formula & space group & case & method & remark & result & experiment \\
\hline
Ga2AlAsP2 & C2221 & - & GFN1-xTB (tight binding) & - & longitudinal speed of sound in a polycrystal 5.351 km/s; transverse speed of sound in a polycrystal 3.026 km/s; elastic Debye temperature 355.8 K & - \\
Ti$_{2}$CuH$_{2}$ & I4/mmm & - & PBEsol & - & volume 9.8 Å³/atom & - \\
CaSc$_{4}$NiO$_{8}$ & R3m & neutral V$_{Ni}$ defect, periodic cell with 56 atoms & HSE06 & - & calculated gap between filled and empty levels 2.326 eV; net spin moment of the cell 4 μB; largest spin moment on one atom 1.729 μB & - \\
WTi$_{2}$VC$_{4}$ & C2/m & - & PBEsol & without LO-TO splitting & highest zone-center phonon frequency 755 cm-1 & - \\
ordered W$_{0.5}$Mo$_{0.5}$Ru$_{3}$(10-11) & P-3m1 & 8.3-Å-thick slab & LDA & doubtful: it includes the strain energy of another functional's geometry & surface energy 3.54 J/m2 & - \\
Hf$_{4}$MnFe$_{3}$(110) & P4/mmm & 6.6-Å-thick slab & PBEsol & - & net magnetic moment 0.43 μB/atom & - \\
Mg$_{3}$BN$_{3}$ (magnesium boron nitride) & P4/mmm & neutral V$_{Mg}$ defect (5-fold site), periodic cell with 56 atoms & r²SCAN & - & mean outward shift of the defect site's first shell of neighbours 0.172 Å; largest shift of a host atom 0.175 Å & - \\
TiFeCoSn & F-43m & - & PBEsol & - & elastic Debye temperature 413.9 K & - \\
PdCuAl2 & P4/mmm & Pt substituting for Cu, 1 in 8 & PET-OMat-S (machine-learned potential) & - & substitution energy -1.64 eV & - \\
Fe11Si5 & Pm-3m & In substituting for Fe (next to 3 Fe and 5 Si), 9.09% In & PBEsol & - & density of states within about 0.4 eV of the Fermi level 0.732 states/eV per atom; spin polarisation near the Fermi level 6.41 %; net spin moment of the cell 14.77 μB; largest spin moment on one atom 2.552 μB & - \\
Au$_{4}$ZnGe & Fddd & - & PBEsol & without LO-TO splitting & highest zone-center phonon frequency 187 cm-1 & - \\
TaNi2AlGe2 & I4mm & - & r²SCAN & - & calculated band gap 0.00 eV & - \\
WSeS & P-6m2 & Sb substituting for S, 1 in 8 & rev-vdW-DF2 & - & calculated widest gap near the Fermi level 0.782 eV; calculated gap between filled and empty levels 0.000 eV & WSeS (P3m1): optical gap = 1.89 eV (film, 1 layer, 4 K, reflectance contrast and photoluminescence) \\
Cu2ZnGeTe4 & I-4 & Zr substituting for Cu (site 2 of 2), 1 in 8 & LDA & - & calculated gap between filled and empty levels 0.000 eV & - \\
Zn3Al & I4/mmm & - & HSE06 & - & density of states within about 0.4 eV of the Fermi level 0.259 states/eV per atom & - \\
ZnMoF6 & R-3 & - & GAM & - & net magnetic moment 0.25 μB/atom & - \\